Computed values

crystal  symmetry  case  method  volume per atom [Å³/atom]  experimental value
NaNiO₂  Cmcm  ISPIN = 1  DFT-PBEsol  9.9  NaNiO2 (C2/m): volume = 9.98 Å³/atom (diffraction)
ordered Mo₀.₅W₀.₅TiO₄  Cm  -  DFT (LDA)  11.8  -